Calculated properties

- Pt2PdNiSi4 (space group Pm): GGA-PBEsol lattice constant a 5.438 angstrom, lattice parameter b 3.524 angstrom, unit cell dimension c 5.871 angstrom, density 9.853 g/cm^3, mean nearest-neighbour distance 2.373 angstrom, interaxial angle β in the conventional cell 90.25 deg
- monoclinic aluminum niobate: optB86b-vdW (remark: doubtful) orientationally averaged effective hole mass (harmonic average) 3.073 m0
- tantalum dioxyfluoride (TaO₂F) (space group #131), -1.6% biaxial strain parallel to (100): GGA-PBEsol unit cell dimension c 7.596 angstrom, density 6.605 g/cm^3, mean nearest-neighbour distance 1.929 angstrom, shortest Ta–X distance (X in the first shell) 1.898 angstrom, maximum first-shell bond length around tantalum 1.977 angstrom, out-of-plane strain normal to (100) 0.201 %
- Ti₂Sn₃O₁₀ (space group #65), under +4.5% shear between [001] and [010]: GGA-PBE electron effective mass 0.76 m0
- GaAlO3 (space group R3m), +0.8% biaxial strain in the (11-20) plane: MACE-MPA-0 (machine-learned potential) average volume per atom 10 Å³/atom
- 3C-silicon carbide: GGA-PBEsol structural energy difference relative to the P3m1 form 0.16 meV per atom
- Fe₆CoNi₅ (space group #123), +2% biaxial strain parallel to (001): GGA-PBEsol (remark: doubtful: the average over energy may be far from the value at the Fermi level itself, and can even change the other way) DOS near EF (about ±0.4 eV) 0.887 states/eV per atom
- Rh2NiCu2Al5 (space group C2/m), -0.8% uniaxial strain along [010]: SevenNet-0 (machine-learned potential) average volume per atom 14 Å³/atom
- anatase hafnium oxide (space group #141): GW (G₀W₀@PBE) computed Eg 6.3 eV; vs lab value: HfO2 (amorphous): band gap = 5.7 eV (electron energy loss spectroscopy)
- Ti₃Mo₂Cu₅ (space group #156), at p = 10 GPa: GGA-PBEsol average volume per atom 13 Å³/atom
- ScIn2GaO6 (space group R3), -2.4% biaxial strain in the (0001) plane: GGA-PBE strain energy Es 14.79 meV per atom, average in-plane stress (σxx + σyy)/2 (tensile > 0) -8.337 GPa
- ZrTiC₂ (space group #59): PET-OMat-S (machine-learned potential) (remark: without LO-TO splitting) ω_max(Γ) 646 cm⁻¹
- indium (In) (space group #194): PET-OMat-S (machine-learned potential) average volume per atom 28 Å³/atom; vs lab value: In (I4/mmm): volume = 25.49 Å³/atom (diffraction)
- InGaAl₂Sb₄ (space group #115): GGA-PBE (remark: doubtful: the gap is so narrow that the bands may be inverted) orientationally averaged effective hole mass (harmonic average) 0.058 m0
- CaVAsO6 (space group Cm): vdW-DF heat of formation -2.2 eV/atom
- WMo (space group #65), at p = 6 GPa: WC (remark: doubtful: it includes the strain energy of another functional's geometry) relative enthalpy ΔH (vs. CuPt-type) -415.1 meV per atom
- alumina (Al₂O₃) (space group #160): GGA-PBE lowest zone-centre optic mode frequency (negative when imaginary) 220.2 cm⁻¹, orientationally averaged electronic relative permittivity εr,∞ 3.282, mean long-wavelength refractive index 1.812; vs lab value: Al2O3 (amorphous): electronic permittivity = 3.2; Al2O3 (sapphire, R-3c): refractive index = 1.762 (mean index)
- PbRuAs2 (space group R3m): GGA-PBE DOS near EF (about ±0.2 eV) 0.813 states/eV per atom, ⟨vF⟩ 3.853 10⁵ m/s
- Ca2NiH4 (space group Cmmm): PET-OMat-S (machine-learned potential) modulus of rigidity (Hill average) 27.34 GPa, VRH-averaged elastic modulus E 67.27 GPa, Poisson's ratio (Voigt–Reuss–Hill average) 0.230, longitudinal sound velocity vl (polycrystalline) 5.376 km s⁻¹, polycrystalline transverse sound velocity 3.182 km s⁻¹, θD from elastic constants 451.5 K
- MnFePtNi (space group #47): GGA-PBE (remark: not the ground state) magnetization M 1.4 μ_B/atom
- InGaAsSb (space group #160), ε_biax = +2% in the (0001) plane, all other strains zero: PET-OMat-S (machine-learned potential) strain energy Es 7.257 meV per atom, average in-plane stress (σxx + σyy)/2 (tensile > 0) 1.842 GPa
- Sc2GaN3 (space group I4/mmm), -1.2% uniaxial strain along [001]: GGA-PBEsol strain energy Es 1.506 meV per atom, uniaxial tensile stress (negative in compression) -3.667 GPa
- CoNiAsI (space group #156): rev-vdW-DF2 density 6.516 g/cm^3, mean nearest-neighbour distance 2.333 angstrom, lattice constant a 3.788 angstrom, unit cell dimension c 6.551 angstrom, average of the 4 shortest interatomic distances from the As site 2.309 angstrom
- ScTlMo₂O₈ (space group #164), under uniaxial strain of +2.4% in the [0001] direction: GLLB-SC (remark: doubtful) orientationally averaged effective hole mass (harmonic average) 1.780 m0